Calculated properties

tetragonal BiKO6Zr2 in P4/mmm, no. 123; DFT (PBEsol); unit-cell parameter a 4.107 Å; c-axis lattice parameter 8.254 Å; density 6.279 g/cm^3; mean nearest-neighbor separation 2.217 Å
B2 MgTl; DFT (PBEsol); unit-cell parameter a 3.616 Å; density 8.030 g/cm^3; mean nearest-neighbor separation 3.132 Å; shortest Mg–neighbor distance in the first coordination shell 3.132 Å; longest Mg–neighbour distance in the first coordination sphere 3.132 Å [expt.: a = 3.628 Å (diffraction)]
cubic CdNi2O4 in Fd-3m, no. 227, NM calculation; DFT (PBEsol); unit-cell parameter a 8.435 Å; density 6.503 g/cm^3; mean nearest-neighbor separation 1.973 Å
rhombohedral CTi2 in R-3m, no. 166; DFT (PBE); unit-cell parameter a 3.086 Å; c-axis lattice parameter 14.49 Å; density 4.490 g/cm^3; mean nearest-neighbor separation 2.116 Å
monoclinic Ge15Si in Pm, no. 6, uniaxial strain ∥ [010]: -3%; DFT (PBEsol); unit-cell parameter a 6.973 Å; length of lattice vector b 3.890 Å; c-axis lattice parameter 13.18 Å; density 5.191 g/cm^3; mean nearest-neighbor separation 2.427 Å; shortest Si–neighbor distance in the first coordination shell 2.403 Å
NiAs-type MoN in P63/mmc, no. 194; DFT (PBEsol); unit-cell parameter a 2.829 Å; c-axis lattice parameter 5.633 Å; density 9.354 g/cm^3; mean nearest-neighbor separation 2.157 Å [expt.: MoN (hexagonal): density 9.2 g/cm³ (298 K)]
monoclinic Ba2Cu5S6Y in C2/m, no. 12, +1.5% equibiaxial strain in (100); DFT (PBE); unit-cell parameter a 13.69 Å; length of lattice vector b 4.111 Å; c-axis lattice parameter 10.41 Å; density 4.957 g/cm^3; mean nearest-neighbor separation 2.458 Å; shortest Y–neighbor distance in the first coordination shell 2.761 Å
MgTe in P63mc; DFT (PBEsol); unit-cell parameter a 4.559 Å; c-axis lattice parameter 14.85 Å; density 3.776 g/cm^3; mean nearest-neighbor separation 2.788 Å; shortest Mg–neighbor distance in the first coordination shell 2.786 Å; longest Mg–neighbour distance in the first coordination sphere 2.791 Å [expt.: MgTe (wurtzite, P63mc): density 3.86 g/cm³ (calculated density)]
orthorhombic SSeSn2 in Amm2, no. 38; rVV10; unit-cell parameter a 4.267 Å; length of lattice vector b 4.243 Å; c-axis lattice parameter 11.87 Å; density 5.387 g/cm^3; mean nearest-neighbor separation 2.694 Å; shortest Sn–neighbor distance in the first coordination shell 2.624 Å
h-MgO in P63/mmc, started as P63/mmc; DFT-LDA; unit-cell parameter a 3.456 Å; c-axis lattice parameter 4.139 Å; density 3.127 g/cm^3; mean nearest-neighbor separation 1.995 Å; minimum nearest-neighbour distance for Mg 1.995 Å [expt.: MgO (periclase, Fm-3m): density 3.56 g/cm³ (listed as specific gravity)]
monoclinic As3CoO9 in Cc, no. 9; PBE+U; unit-cell parameter a 11.91 Å; length of lattice vector b 7.046 Å; c-axis lattice parameter 9.953 Å; β angle of the conventional unit cell 93.50 degrees
hexagonal CN3Nb2Ta2 in P-6m2, no. 187, +0.8% equibiaxial strain in (0001); DFT (PBE); unit-cell parameter a 3.120 Å; c-axis lattice parameter 10.58 Å; density 11.20 g/cm^3; mean nearest-neighbor separation 2.212 Å; shortest Ta–neighbor distance in the first coordination shell 2.187 Å; longest Ta–neighbour distance in the first coordination sphere 2.282 Å